Task: estimate the PET-OMAD-S+D3(BJ) (machine-learned potential) result for InSc2YN4 [No. 160].
Answer: V/N 12.0 Å³ per atom

Q: What does GGA-PBEsol give for PtRu3 [No. 221]?
A: The V/N is 13.7 Å³ per atom.

Task: estimate the rev-vdW-DF2 result for MgSr3Se4 [No. 221].
Answer: V/N 29.1 Å³ per atom

Task: estimate the r²SCAN result for InGaAlP3 [Cm].
Answer: V/N 22.0 Å³ per atom

Q: What does GGA-PBE give for ZrHf3CN3 [No. 160]?
A: The V/N is 12.1 Å³ per atom.

Q: What does DFT-LDA give for Pb4SeS3 [No. 221]?
A: The V/N is 25.1 Å³ per atom.

Task: estimate the MACE-MPA-0 (machine-learned potential) result for SnCu2Ag [No. 11].
Answer: V/N 16.1 Å³ per atom

Task: estimate the SevenNet-l3i5 (machine-learned potential) result for PbSnS2 [No. 123].
Answer: V/N 26.0 Å³ per atom

Q: What does GGA-PBEsol give for AlInPAs [No. 5]?
A: The V/N is 24.0 Å³ per atom.

Task: estimate the PET-OMAD-S (machine-learned potential) result for AuScGe [No. 129].
Answer: V/N 21.1 Å³ per atom
As measured, AuScGe (P63mc) has a volume of 18.34 Å³/atom (diffraction).

Task: estimate the r²SCAN result for CSi3 [No. 12].
Answer: V/N 15.0 Å³ per atom

Q: What does MACE-MPA-0+D3(BJ) (machine-learned potential) give for alpha-PbCsCl3?
A: The V/N is 36.8 Å³ per atom.
When it is measured, the volume is 35.22 Å³/atom (diffraction).